Q: What does AM05 give for zinc-blende gallium(III) phosphide (+1.6% biaxial strain in the (001) plane)?
A: The volume is 20 Å³/atom.
Experiment gives unstrained GaP (F-43m) a volume of 20.24 Å³/atom (diffraction).

Task: estimate the PET-OMAD-S (machine-learned potential) result for CuPt-type InGaAs$_2$.
Answer: volume 26 Å³/atom

Task: estimate the GGA-PBEsol result for α-germanium monotelluride (at 0.5 GPa).
Answer: volume 26 Å³/atom
In experiments on GeTe (Fm-3m) at ambient pressure, the volume is 27.27 Å³/atom (diffraction).

Task: estimate the PET-OMat-S (machine-learned potential) result for cubic niobium monocarbide (+1.6% biaxial strain in the (111) plane).
Answer: volume 12 Å³/atom
As measured, unstrained NbC (Fm-3m) has a volume of 11.16 Å³/atom (diffraction).

Task: estimate the r2SCAN+SOC result for IrCuIn2 (P4/mmm).
Answer: volume 17 Å³/atom

Q: What does PET-OMat-S (machine-learned potential) give for cubic Li$_2$CuPb (No. 216)?
A: The volume is 17 Å³/atom.

Task: estimate the PET-OMat-S+D3(BJ) (machine-learned potential) result for tetragonal GaAlSb$_2$ (No. 115) (+1.5% biaxial strain in the (001) plane).
Answer: volume 29 Å³/atom

Q: What does GGA-PBEsol give for AlB2-type niobium diboride (No. 191)?
A: The volume is 9 Å³/atom.

Task: estimate the TPSS result for CuAu-ordered GaInSb$_2$.
Answer: volume 33 Å³/atom

Q: What does DFT-LDA give for cubic In$_3$GaP$_4$ (No. 215)?
A: The volume is 23 Å³/atom.

Task: estimate the GGA-PBEsol result for GaBP2 (P3m1).
Answer: volume 16 Å³/atom

Q: What does r2SCAN meta-GGA give for rock-salt scandium monosulfide (+2% biaxial strain in the (111) plane)?
A: The volume is 18 Å³/atom.
As measured, unstrained ScS (Fm-3m) has a volume of 17.23 Å³/atom (diffraction).

Q: What does PET-OMat-S (machine-learned potential) give for cubic CoAuAl$_2$ (No. 225)?
A: The volume is 14 Å³/atom.

Task: estimate the SevenNet-0 (machine-learned potential) result for NaCl-type strontium telluride (-1.2% biaxial strain in the (110) plane).
Answer: volume 38 Å³/atom

Task: estimate the GGA-PBEsol result for tetragonal YScIn$_2$N$_4$ (No. 99).
Answer: volume 13 Å³/atom

Task: estimate the PET-OMAD-S (machine-learned potential) result for orthorhombic calcium chloride (No. 58) (remark: doubtful).
Answer: volume 28 Å³/atom
Experiment gives it a volume of 28.09 Å³/atom (diffraction).

Task: estimate the r2SCAN meta-GGA result for vacancy-ordered double perovskite rubidium hexachloroplatinate(IV).
Answer: volume 27 Å³/atom
In experiments on it, the volume is 26.82 Å³/atom (diffraction).

Task: estimate the SevenNet-0 (machine-learned potential) result for hexagonal MgAuSn (No. 186).
Answer: volume 23 Å³/atom
Experiment gives MgAuSn (F-43m) a volume of 21.95 Å³/atom (diffraction).

Q: What does LAK give for B2 ScAg?
A: The volume is 21 Å³/atom.
In experiments on ScAg (Pm-3m), the volume is 19.86 Å³/atom (diffraction).

Q: What does PET-OMAD-S (machine-learned potential) give for BaHg (R-3m)?
A: The volume is 34 Å³/atom.

Q: What does GGA-PBE give for trigonal Al$_2$PAs (No. 156) (+1.2% biaxial strain in the (0001) plane)?
A: The volume is 23 Å³/atom.

Q: What does PET-OMAD-S (machine-learned potential) give for tetragonal Al$_2$PSb (No. 115)?
A: The volume is 24 Å³/atom.

Task: estimate the MACE-MPA-0 (machine-learned potential) result for tetragonal diplatinum silicide (Pt$_2$Si) (No. 139) (+1% biaxial strain in the (001) plane).
Answer: volume 16 Å³/atom
Experiment gives unstrained Pt2Si (I4/mmm) a volume of 15.49 Å³/atom (diffraction).

Task: estimate the GGA-PBEsol result for Sr (Fm-3m).
Answer: volume 52 Å³/atom
In experiments on it, the volume is 56.32 Å³/atom (diffraction).

Task: estimate the DFT-LDA result for trigonal TaMoC$_2$ (No. 164).
Answer: volume 11 Å³/atom

Q: What does PET-OMat-S (machine-learned potential) give for B2 cobalt aluminide (No. 221) (+1.6% biaxial strain in the (001) plane)?
A: The volume is 12 Å³/atom.

Task: estimate the PW91 result for LuIn3 (Pm-3m).
Answer: volume 25 Å³/atom
Experimentally, LuIn3 (Pm-3m) has a volume of 23.59 Å³/atom (diffraction).

Task: estimate the r2SCAN meta-GGA result for HfRuNiSi2 (I-4m2).
Answer: volume 14 Å³/atom

Task: estimate the r2SCAN meta-GGA result for hcp Zn (P63/mmc) (+3.6% uniaxial strain along [11-20]) (remark: doubtful: the k-mesh, or the interpolation on it, may be too coarse).
Answer: volume 14 Å³/atom
In experiments on unstrained Zn (P63/mmc), the volume is 15.21 Å³/atom (diffraction).

Q: What does DFT-LDA give for matlockite-type BaFCl (No. 129)?
A: The volume is 22 Å³/atom.
In experiments on it, the volume is 23.56 Å³/atom (diffraction).

Task: estimate the AM05 result for tetragonal AgAl$_3$ (No. 139).
Answer: volume 16 Å³/atom

Task: estimate the PET-OMAD-S (machine-learned potential) result for alpha-quartz silicon dioxide (No. 154).
Answer: volume 13 Å³/atom
Experiment gives SiO2 (P3221) a volume of 12.56 Å³/atom (diffraction).